DFT results

[LAK] hexagonal Mg3Y3RhAgCu (P-6) (remark: doubtful: it includes the strain energy of another functional's geometry): E_f = -0.37 eV atom⁻¹
[DFT (LDA)] monoclinic La6Bi3PTe2 (C2/m) (remark: doubtful: it includes the strain energy of another functional's geometry): E_f = -1.36 eV atom⁻¹
[DFT (LDA)] tetragonal Pb3CdSe4 (I4/mmm): E_f = -0.48 eV atom⁻¹
[BEEF-vdW] rhombohedral RbRhS2 (R3m), keeping the CsRhS2 lattice: incompressibility = 44 GPa
[DFT-PBEsol] monoclinic LiAgPb2S3 (Cm): average electron effective mass = 0.24 m₀
[rVV10] triclinic C46H54Si2 (P-1), under 2 GPa pressure: V/N = 8.2 A^3/atom [experimental value: C46H54Si2 (P-1) at ambient pressure: volume 9.48 Å³/atom (123 K, diffraction)]
[MACE-MPA-0 (machine-learned potential)] MgPbSnSe3 (P3m1): incompressibility = 50 GPa
[DFT (LDA)] orthorhombic ZnSnO3 (zinc metastannate) (Amm2) (remark: doubtful): hole effective mass mh* harmonically averaged over directions = 1.398 m₀
[EAM (force field)] tetragonal MoCo2Ni (I4/mmm) (remark: doubtful: it relaxed to a cell whose proportions differ from the given one's by over 8%): V/N = 12.2 A^3/atom
[hybrid DFT (HSE06)] CsCl-type barium sulphide, under 6 GPa pressure: computed lowest direct band-gap energy E_dir = 2.302 eV [experimental value: BaS (NaCl type, Fm-3m) at ambient pressure: smallest direct gap 3.94 eV (single crystal, 2 K, direct gap at X point)]
[DFT (r2SCAN)] LaY2O4 (Cmcm): Debye temperature from elastic constants = 468.7 K
[DFT (r2SCAN)] trigonal CoPt2Ni9 (P-3m1), (0001) biaxial strain, ε = +1%: V/N = 11.7 A^3/atom
[rVV10] rhombohedral NbSeSH (R3m), -4.5% uniaxial strain parallel to [11-20] (remark: doubtful): average electron effective mass = 0.71 m₀
[PET-OMat-S (machine-learned potential)] Ta6Al7 (R-3m): G_VRH = 85.16 GPa, E_VRH = 215.6 GPa, c11 = 280.6 GPa, c12 = 90.58 GPa, c13 = 86.67 GPa, c33 = 290.8 GPa
[DFT-PBEsol] monoclinic AuAg2In4 (C2/m): computed band-gap energy = 0.00 eV
[hybrid DFT (HSE06)] tetragonal TaTiW2Mo2 (I4/mmm): V/N = 15.9 A^3/atom
[v2-sregTM] tetragonal PuGa (P4/mmm) (remark: not the ground state): net spin moment = 2.69 μB/atom
[HISS] Y3PdNiCuSi3 (P-6), +1.2% biaxial strain in the (0001) plane: computed band-gap energy = 0.00 eV
[HSE06+D3(BJ)] monoclinic V2ReS6 (Cm), +1.5% uniaxial strain parallel to [010]: computed band-gap energy = 0.00 eV
[DFT-PBEsol] cubic Ge (germanium) (Im-3m): V/N = 18.3 A^3/atom [experimental value: Ge (Fd-3m): volume 22.63 Å³/atom (298 K, diffraction)]
[DFT-PBEsol] tetragonal ZrTa2Fe3 (P4/mmm), (001) biaxial strain, ε = +1.2%: strain energy = 3.939 meV atom⁻¹, average in-plane normal stress (+ tensile, − compressive) = 3.676 GPa
[rev-vdW-DF2] monoclinic SbSe2 (C2/m), (001) biaxial strain, ε = +1%: strain energy = 0.743 meV atom⁻¹, average in-plane normal stress (+ tensile, − compressive) = 0.464 GPa
[WC] tetragonal RbSbV2O6 (I-42m), under 9 GPa pressure: net spin moment = 0.00 μB/atom
[DFT (r2SCAN)] trigonal Ca2YTe3 (P-3m1): c33 = 75.65 GPa, c44 = 39.47 GPa, Hill-averaged Poisson ratio = 0.243, polycrystalline P-wave velocity = 4.197 km/s, speed of sound (shear waves, polycrystal) = 2.445 km/s, Debye temperature from elastic constants = 256.8 K
[DFT-PBEsol] monoclinic Co3CuSe4S4 (C2/m), +4.5% shear, axes [010] and [100]: N(E) within ~0.4 eV of EF = 0.542 states/eV per atom, strain energy = 2.730 meV atom⁻¹, τ = 1.187 GPa
[DFT-PBEsol] β-Li3TaO4 (C2/c), at 10 GPa: computed lowest direct band-gap energy E_dir = 4.448 eV [experimental value: Li3TaO4 (C2/c) at ambient pressure: smallest direct gap 4.85 eV (diffuse reflectance)]
[DFT (r2SCAN)] BaGa2Se4 (Cccm), +2.25% biaxial strain in the (010) plane, other dimensions held: average electron effective mass = 0.42 m₀
[vdW-DF2] trigonal PdNi3Au3In5 (P3m1): computed band-gap energy = 0.00 eV
[DFT-PBEsol] tetragonal CaOsCoC2 (I-4m2): computed band-gap energy = 0.00 eV
[DFT-PBEsol] tetragonal Ga5Bi2AsSb2 (I-4m2): N(E) within ~0.2 eV of EF = 0.048 states/eV per atom
[v2-sregTM] tetragonal FeNi2Ga (I4/mmm), keeping the FePt2Ga lattice: net spin moment = 1.04 μB/atom [experimental value: unstrained FeNi2Ga (orthorhombic martensite): saturation moment per atom 0.792 μB (5 K)]
[PBEsol+DMFT] orthorhombic KCr2F7 (Cmmm), keeping the KTi2F7 lattice: largest persistent d-electron local moment in the paramagnet = 2.938 Bohr magnetons, instantaneous d-shell moment (maximum over sites) = 3.013 Bohr magnetons